First-principles data

LiHg$_2$AlSe$_4$ [I$\bar{4}$], (110) plane strained biaxially by +3% by r2SCAN meta-GGA → lowest ω$_{opt}$(Γ) (< 0 if imaginary) 26.16 1/cm
MgYPd$_4$ [F$\bar{4}$3m] by PET-OMat-S (machine-learned potential) → average volume per atom 18.1 Å³/atom
MgHg2SSe2 [Cmc21] by PET-MAD-S 1.6 (machine-learned potential) (remark: without LO-TO splitting) → highest optical phonon frequency at Γ 345 1/cm
Y$_2$W$_2$O$_9$ [P$\bar{1}$] by HSE06 hybrid DFT → calculated direct band gap 4.436 eV
W2Ni [Cmmm] by HSE06 hybrid DFT → calculated energy band gap 0.00 eV
A15 Zr$_3$Au by DFT (PBEsol) → DOS near E$_F$ (about ±0.4 eV) 1.017 states/eV per atom, highest Γ-point phonon frequency of the simulation cell 239.8 1/cm
KIF [I4/mmm] by r2SCAN meta-GGA → lowest ω$_{opt}$(Γ) (< 0 if imaginary) 45.59 1/cm
SnNiSb [F$\bar{4}$3m] by r2SCAN meta-GGA → DOS near E$_F$ (about ±0.2 eV) 0.568 states/eV per atom, Fermi velocity averaged over the Fermi surface 7.163 10⁵ m/s, intraband plasma frequency ω$_p$ (isotropic average) 6.217 eV, orientationally averaged ρλ figure of merit 9.628 10⁻¹⁶ Ω m²
Ba2Sr3Pd [Immm], -2.4% biaxial strain in the (001) plane by r2SCAN meta-GGA → lattice constant a 4.394 Å, b 5.901 Å, c 22.92 Å, density 3.598 g/cm^3, mean NN distance 3.456 Å, shortest bond length from Ba to its first coordination sphere 4.383 Å
Ca$_2$LaTaO$_6$ [R$\bar{3}$], (0001) plane strained biaxially by -1.6% by DFT (PBEsol) → strain energy per atom 7.092 meV atom⁻¹, average in-plane stress (tensile positive) -5.047 GPa
Ti$_6$ZnSi [Pm$\bar{3}$] by PET-OMAD-S (machine-learned potential) → VRH shear modulus G 60.32 GPa, Hill-averaged Young's modulus 154.9 GPa, C11 213.3 GPa, C12 72.37 GPa, C44 54.37 GPa, ν (Hill average) 0.284
MgPt$_6$Al [P4/mmm] by MACE-MPA-0 (machine-learned potential) (remark: without LO-TO splitting) → highest optical phonon frequency at Γ 262 1/cm
Ti$_3$Cu$_4$Ge$_2$ [P$\bar{6}$2m] by HSE12s → calculated energy band gap 0.00 eV
ordered In$_{0.5}$Al$_{0.5}$Zr$_3$ [P4/mmm] by HSE06 hybrid DFT → B$_0$ 102 GPa
CrB-type ScSi [Cmcm], -2% uniaxial strain parallel to [010] by r2SCAN meta-GGA → DOS near E$_F$ (about ±0.2 eV) 0.480 states/eV per atom, Fermi velocity averaged over the Fermi surface 4.645 10⁵ m/s, strain energy per atom 5.622 meV atom⁻¹, uniaxial stress (tension positive) -5.095 GPa
Mg$_6$SnAl [P4/mmm] by DFT (PBEsol) (remark: doubtful: the k-mesh, or the interpolation on it, may be too coarse) → DOS near E$_F$ (about ±0.2 eV) 0.423 states/eV per atom
Sc$_3$RuAg$_2$ [P4/mmm], -1% uniaxial strain parallel to [001] by HSEsol → average volume per atom 18.2 Å³/atom
c-BN, +3.6% uniaxial strain parallel to [001] by TM → average volume per atom 6.0 Å³/atom [measured: unstrained BN (F-43m): volume 5.91 Å³/atom (diffraction)]
Ba$_2$CdO$_3$ [C2/c] by r2SCAN meta-GGA → CBM effective mass 0.43 m₀
CuAgGeSeTe2 [P21] by r2SCAN meta-GGA (remark: doubtful: the gap is so narrow that the bands may be inverted) → CBM effective mass 0.08 m₀
LaPtIn$_3$ [I4mm] by DFT (PBEsol) → average volume per atom 24.2 Å³/atom
TaNbCo$_2$Ge$_2$ [P$\bar{4}$m2] by DFT-LDA → average volume per atom 14.6 Å³/atom
CaAg3B [P-6m2] by DFT (PBEsol) → C33 92.90 GPa, C44 11.12 GPa, intraband plasma frequency ω$_p$ (isotropic average) 5.566 eV, ab-plane unscreened plasma frequency 4.226 eV, c-axis Drude plasma frequency 7.564 eV, orientationally averaged ρλ figure of merit 12.66 10⁻¹⁶ Ω m²
Sr2PbSnO6 [P21/c], at 8 GPa by DFT (PBEsol) (remark: without LO-TO splitting) → highest optical phonon frequency at Γ 699 1/cm
Cu$_2$HfP$_2$ [P$\bar{3}$m1] by r2SCAN meta-GGA → B$_0$ 142 GPa
Sc$_3$HfAl$_2$Rh$_6$ [Immm] by r2SCAN meta-GGA → longitudinal acoustic velocity (polycrystalline average) 5.504 km s⁻¹, aggregate shear-wave velocity V$_S$ 2.781 km s⁻¹, Θ$_D$ (elastic) 372.1 K
CuCl3 [C2/m], -1.2% uniaxial strain along [001] by rVV10 → average volume per atom 21.7 Å³/atom
In$_2$Ga$_3$As$_4$P [I$\bar{4}$m2] by DFT (PBEsol) → formation enthalpy -0.26 eV/atom
NbCd2Ag [P4/mmm] by HSE06 hybrid DFT → average volume per atom 18.8 Å³/atom
K$_2$TiH$_5$ [P4/mmm], in the K$_2$CrH$_5$ lattice by mBEEF → DOS near E$_F$ (about ±0.4 eV) 0.364 states/eV per atom
Al$_2$GeS [I$\bar{4}$2d] by DFT (PBEsol) → reciprocal of the direction-averaged inverse hole effective mass 0.537 m₀, VRH shear modulus G 32.73 GPa, Hill-averaged Young's modulus 84.27 GPa, C11 91.49 GPa, C12 55.50 GPa
Hf$_2$SnSTe$_3$Se$_2$ [P1] by rVV10 → density 6.395 g/cm^3, mean NN distance 2.676 Å, lattice constant a 6.631 Å, b 6.719 Å, c 6.966 Å, mean nearest-neighbour (NN) distance of selenium for a coordination number of 3 2.802 Å